First-principles data

PBEsol gives GaAl2B2As5 in Imm2 a formation energy of -0.08 eV per atom.
PBE gives Al3BP3Sb in P3m1 a density of states within about 0.2 eV of the Fermi level of 0.152 states/eV per atom.
In the lab, MoS2 (R3m) shows a volume of 17.68 Å³/atom (diffraction). rev-vdW-DF2 gives 3R-molybdenum disulfide in R3m a volume of 17.8 Å³ per atom.
PBE gives TaN (tantalum nitride) in P63mc a lowest optical phonon at the zone centre (negative if imaginary) of 82.13 cm⁻¹.
r2SCAN+rVV10 predicts that TaVMo2O11 in R3m (remark: doubtful: it includes the strain energy of another functional's geometry) has a formation energy of -2.40 eV per atom.
PBE predicts that ScYO3 in P63/mmc (at 3 GPa) has a change in volume of -2.139 %.
PET-OMat-S (machine-learned potential) predicts that MgZn2O3 in P63mc (at 12 GPa) has a volume of 11.4 Å³ per atom.
PBE gives HgZrN2 in R-3m a volume of 13.8 Å³ per atom.
PBE predicts that InAgB2C2 in P-3m1 has a density of states within about 0.2 eV of the Fermi level of 0.176 states/eV per atom.
HSE06 gives ordered Sn0.5Ge0.5Se in Pmn21 (-1.5% biaxial strain in the (010) plane) a calculated smallest direct gap of 1.114 eV.
PBE gives Ge3Si5 in Pm a lattice constant a of 6.808 Å, a lattice constant b of 3.939 Å, a lattice constant c of 6.811 Å, a density of 3.454 g/cm³, a mean distance to the nearest neighbour of 2.384 Å and a β of the conventional cell of 109.4 °.
Experimentally, NiBr2 (R-3m) has a volume of 24.21 Å³/atom (diffraction). rev-vdW-DF2 predicts that NiBr2 (nickel bromide) in P42/mnm (remark: doubtful) has a volume of 21.8 Å³ per atom.
r2SCAN+D3(BJ) predicts that TaMo3S8 in Pmm2 has a volume of 18.2 Å³ per atom.
PBE0 predicts that Ba3HfTi2O9 in Cmm2 has a calculated band gap of 4.51 eV.
PBE gives Cs2AuTlI6 in P4/mmm (at 4 GPa) a volume of 38.5 Å³ per atom.
When NiFe (P4/mmm) is measured, a = 2.533, c = 3.582 Å (tetrataenite, X-ray diffraction). When NiFe (tetrataenite, P4/mmm) is measured, the density is 8.275 g/cm³ (calculated from cell). PBEsol predicts that L10 NiFe has a density of 8.759 g/cm³, a mean distance to the nearest neighbour of 2.476 Å, a lattice constant a of 2.476 Å, a lattice constant c of 3.542 Å and a shortest distance from Ni to another atom of 2.476 Å.
HSEsol gives YAlN2 in P4/mmm (on the lattice of ScAlN2) (remark: doubtful: the step to a band edge, which was taken from another method's bands, may not hold here) a calculated band gap of 1.25 eV.
PBE predicts that Pb2RuZrO6 in I4/m has a density of states within about 0.2 eV of the Fermi level of 0.283 states/eV per atom, a spin polarisation near the Fermi level of -94.27 % and a largest spin moment on one atom of 1.220 μB.
r2SCAN+rVV10 gives 1T-titanium diselenide (-1.6% biaxial strain in the (0001) plane) a lowest optical phonon at the zone centre (negative if imaginary) of 144.0 cm⁻¹.
SevenNet-l3i5 (machine-learned potential) gives RuNiAl3 in I4mm (-1% biaxial strain in the (110) plane) a volume of 13.2 Å³ per atom.
SevenNet-0 (machine-learned potential) predicts that Ga2AsBi in P-4m2 has a volume of 28.3 Å³ per atom.
rigid-ion Morse (force field) predicts that cubic strontium titanate in Pm-3m (-0.8% uniaxial strain along [110]) has an energy relative to the unstrained cell of 0.624 meV/atom and a uniaxial stress, positive in tension of -2.081 GPa.
PBEsol predicts that MnFeF4 in Cmmm has a formation energy of -2.06 eV per atom.
PBE gives In3GaN3As in P3m1 (+2% biaxial strain in the (11-20) plane, other dimensions held) a calculated band gap of 0.00 eV.
r2SCAN+D3(BJ) predicts that Mo2VReS8 in Pmm2 (+1.2% biaxial strain in the (010) plane) has a density of states within about 0.4 eV of the Fermi level of 0.369 states/eV per atom, an energy relative to the unstrained cell of 3.566 meV/atom and a mean in-plane stress, positive in tension of 2.896 GPa.
As measured, unstrained SiC (4H, P63mc) has a static permittivity of 10. PBE predicts that wurtzite silicon carbide (-2% uniaxial strain along [1-100]) has a static dielectric constant of 10.5.
PET-MAD-S 1.6+D3(BJ) (machine-learned potential) gives Ga2AlSb3 in P3m1 a formation energy of -0.22 eV per atom.
PET-OMat-S (machine-learned potential) predicts that TlAlSSe in R3m (+0.75% biaxial strain in the (0001) plane) has an energy relative to the unstrained cell of 0.720 meV/atom and a mean in-plane stress, positive in tension of 0.687 GPa.
HSE06@PBE predicts that niningerite (magnesium sulfide) (+3% biaxial strain in the (001) plane) has a calculated smallest direct gap of 4.324 eV.
PBE predicts that a 2D form of InSbSeTe2 (remark: doubtful) has an electron affinity of 4.80 eV.
SevenNet-0 (machine-learned potential) predicts that GeBiSbSe4 in I-4m2 (remark: without LO-TO splitting) has a highest zone-center phonon frequency of 132 cm⁻¹.
PBE gives Zr2W3Ti3Si8 in Pmm2 (+1.5% uniaxial strain along [001]) a lattice constant a of 3.123 Å, a lattice constant b of 8.032 Å, a lattice constant c of 10.14 Å, a density of 7.192 g/cm³, a mean distance to the nearest neighbour of 2.621 Å and a shortest distance from Si to its first shell of neighbours of 2.591 Å.